{"formula": "ZnIn2Se4", "sg": "Fd-3m", "xc": "PBE", "remark": "doubtful: it includes the strain energy of another functional's geometry", "ΔEf [eV/atom]": -0.53}
{"formula": "MgO", "sg": "Fm-3m", "lab value": "band gap = 7.77 eV (rocksalt, 300 K)", "xc": "GW (G₀W₀@PBE)", "calculated energy band gap [eV]": 7.18}
{"formula": "tetragonal Sr2CuO2I2", "sg": "I4/mmm, #139", "case": "uniaxially strained by -0.8% along [110]", "xc": "PBE+D3(BJ)", "atomic volume [A^3/atom]": 22.7}
{"formula": "MoReS2Te2", "sg": "Imm2", "case": "+2% biaxial strain in the (001) plane, other dimensions held", "xc": "PBE", "remark": "doubtful", "electronic density of states near the Fermi level (within about 0.4 eV) [states/eV per atom]": 0.405}
{"formula": "tetragonal GaPO4 (gallium phosphate)", "sg": "I-4, #82", "lab value": "GaPO4 (P3121): volume = 12.60 Å³/atom (173 K, diffraction)", "xc": "LDA", "atomic volume [A^3/atom]": 14.2}
{"formula": "K4NaCl5", "sg": "R-3m", "xc": "PBE", "atomic volume [A^3/atom]": 30.4}
{"formula": "cubic Co-Ti compound CoTi2", "sg": "Fm-3m, #225", "xc": "WC", "ΔEf [eV/atom]": -0.02}
{"formula": "Cu3Au-type MnPt3", "lab value": "saturation moment per atom = 1.03 μB (Cu3Au type, 77 K)", "xc": "PBE", "total magnetic moment per atom [Bohr magnetons per atom]": 1.05}
{"formula": "tetragonal ordered ZnS0.5Se0.5", "sg": "P-4m2, #115", "xc": "HSE06", "calculated energy band gap [eV]": 2.64}
{"formula": "Suzuki-type Na6MnCl8", "case": "uniaxially strained by +1.5% along [110]", "xc": "PBEsol", "highest spin moment of any atom [Bohr magnetons]": 4.337, "E_strain [meV atom⁻¹]": 0.484, "axial stress under uniaxial loading (tensile positive) [GPa]": 0.445}
{"formula": "orthorhombic Zr-Ni-Cu-Al compound ZrNi2Cu5Al5", "sg": "Imm2, #44", "xc": "PBE", "lattice constant a [Å]": 4.885, "unit-cell parameter b [Å]": 8.440, "cell parameter along the c axis [Å]": 8.640}
{"formula": "monoclinic Ru-Ni compound RuNi", "sg": "C2/m, #12", "case": "in the RuRh lattice", "xc": "PBE", "electronic density of states near the Fermi level (within about 0.2 eV) [states/eV per atom]": 1.449, "⟨vF⟩ [10⁵ m/s]": 2.734}
{"formula": "tetragonal Sb2TaReO8", "sg": "I-4, #82", "xc": "AM05", "total magnetic moment per atom [Bohr magnetons per atom]": 0.00}
{"formula": "rock-salt ScN", "sg": "Fm-3m", "case": "-2.4% uniaxial strain along [110], other dimensions held", "xc": "WC", "electronic density of states near the Fermi level (within about 0.2 eV) [states/eV per atom]": 0.032}
{"formula": "trigonal Cd3HgZn2Te6 (cadmium mercury zinc telluride)", "sg": "P3m1, #156", "case": "at 6 GPa", "xc": "Stillinger-Weber (force field)", "atomic volume [A^3/atom]": 28.7}
{"formula": "monoclinic ordered Hf0.25Ti0.75O2", "sg": "P2/m, #10", "case": "(001) in-plane biaxial strain of -1%", "xc": "SevenNet-0 (machine-learned potential)", "atomic volume [A^3/atom]": 11.1}
{"formula": "SiGe", "sg": "R-3m", "case": "+1% uniaxial strain along [0001]", "xc": "r2SCAN", "direction-averaged hole mass mh (harmonic mean) [mₑ]": 0.164}
{"formula": "AgInW2O8", "sg": "P2", "xc": "PBEsol", "crystal density [g/cc]": 8.043, "average nearest-neighbor distance ⟨dNN⟩ [Å]": 1.914, "lattice constant a [Å]": 4.968, "unit-cell parameter b [Å]": 5.876, "cell parameter along the c axis [Å]": 5.082, "β (conventional cell) [°]": 91.13}
{"formula": "orthorhombic SrCoOS", "sg": "Pmmm, #47", "case": "at 6 GPa", "xc": "PBE", "calculated energy band gap [eV]": 0.00}
{"formula": "tetragonal GeSn2ZnO4", "sg": "P4mm, #99", "xc": "optB88-vdW", "calculated lowest direct band-gap energy E_dir [eV]": 1.901}
{"formula": "zinc-blende BeS", "sg": "F-43m", "case": "-1% uniaxial strain along [001]", "xc": "PBE0@PBE", "calculated lowest direct band-gap energy E_dir [eV]": 7.514}
{"formula": "SnBiScTe4", "sg": "R3m", "xc": "PBEsol", "direction-averaged hole mass mh (harmonic mean) [mₑ]": 0.322}
{"formula": "orthorhombic ordered Ge0.25Si0.75O2", "sg": "Immm, #71", "xc": "PBE", "lattice constant a [Å]": 5.491, "unit-cell parameter b [Å]": 6.054, "cell parameter along the c axis [Å]": 6.108, "crystal density [g/cc]": 4.660, "average nearest-neighbor distance ⟨dNN⟩ [Å]": 1.788}
{"formula": "cubic Mn-Ga compound MnGa4", "sg": "Im-3m, #229", "case": "uniaxially strained by -2% along [110]", "xc": "PBE", "remark": "doubtful", "electronic density of states near the Fermi level (within about 0.4 eV) [states/eV per atom]": 0.353}